Computed values

Q: What does DFT-LDA give for Zn2MgS3 (space group P3m1)?
A: The unit-cell edge length a is 3.800 Å, the c-axis lattice parameter is 9.371 Å, the density ρ is 3.560 g/cm³, the average nearest-neighbor distance ⟨dNN⟩ is 2.307 Å, the shortest Zn–neighbor distance in the first coordination shell is 2.288 Å and the d_max from Zn to its first coordination shell is 2.316 Å.

In the lab, ScYO3 (amorphous) shows a band gap of 6.0 eV (film).
Q: What does HSE06 hybrid DFT give for ScYO3 (space group R3c)?
A: The computed bandgap energy is 6.3 eV.

Q: What does DFT (PBEsol) give for RuCoAl2 (space group P4mm)?
A: The atomic volume is 12 Å3/atom.

Q: What does DFT (PBEsol) give for Al2TiHf3C2 (space group P-3m1) (P-3m1 chemical order, 0% hetero-pairs)?
A: The average DOS within approximately ±0.4 eV of the Fermi level is 0.353 states/eV per atom and the energy relative to the P3m1 ordering is 1.316 meV atom⁻¹.

Task: estimate the DFT (PBEsol) result for ZrHfSc4O10 (space group Amm2) (remark: doubtful: the differences between the cells may be largely numerical noise or rounding).
Answer: harmonic average of the effective mass of holes over crystal directions 1.540 m_0

Q: What does PBE+U give for OsCoY2O7 (space group Imma)?
A: The max. atomic spin moment ms is 2.990 Bohr magnetons.

In the lab, unstrained NbKO3 (Amm2) shows a volume of 12.94 Å³/atom (diffraction).
Task: estimate the DFT-LDA result for orthorhombic perovskite NbKO3 (+2% uniaxial strain parallel to [100]).
Answer: atomic volume 13 Å3/atom

Q: What does DFT (PBE) give for rhombohedral BaTiO3 (space group R3m) (at 15 GPa)?
A: The (V − V0)/V0 is -10.29 %.